First-principles data

At the DFT-LDA level, Sr4Te3 [R-3m, #166] (-0.8% [1-100] uniaxial strain) shows a volume of 37.7 Å³/atom.
At the EAM (force field) level, FePd4Ni4 [C2/m, #12] shows a volume of 13.0 Å³/atom.
At the DFT-LDA level, Cu3In2Sb [P4/mmm, #123] shows a volume of 16.7 Å³/atom.
According to r2SCAN meta-GGA, PrGaO3 [Pm-3m, #221] has a volume of 11.4 Å³/atom.
According to rigid-ion Morse (force field), NiO [R-3m, #166] (+1.5% [1-100] uniaxial strain) has a volume of 9.3 Å³/atom. Experiment gives unstrained NiO (Fm-3m) a volume of 9.08 Å³/atom (diffraction).
At the PET-MAD-S 1.6+D3(BJ) (machine-learned potential) level, C2As2F12N2Te4 [P21/c, #14] (at a pressure of 2 GPa) shows a volume of 16.7 Å³/atom.
At the DFT (PBEsol) level, La2Y2In2O [I4/mmm, #139] shows a volume of 26.4 Å³/atom.
At the N12 level, Ba5Ga5Ge [P-6m2, #187] shows a volume of 29.1 Å³/atom.
According to HSE06 hybrid DFT, Nb4Co3Ni3Cu2 [Pm, #6] has a volume of 12.7 Å³/atom.
According to rVV10, C4H9NO4Se [Pc] (at 1.5 GPa) has a volume of 9.2 Å³/atom.
At the r2SCAN meta-GGA level, CaB4O7 [Cmcm, #63] shows a volume of 8.3 Å³/atom.
At the PBEsol+D3(BJ) level, AgAlSe2 [R3m, #160] shows a volume of 23.9 Å³/atom. When AgAlSe2 (I-42d) is measured, the volume is 23.83 Å³/atom (diffraction).
At the r²SCAN+D3(BJ) level, InGa3AsSb3 [Amm2] shows a volume of 28.3 Å³/atom.
At the r2SCAN meta-GGA level, Ag12NiIn3 [P4/mmm, #123] (+2.4% [001] uniaxial strain) shows a volume of 17.7 Å³/atom.
According to HISS, Sc4P3S [Cmmm, #65] has a volume of 18.3 Å³/atom.
At the r2SCAN meta-GGA level, BaAuP [P-6m2] shows a volume of 25.7 Å³/atom.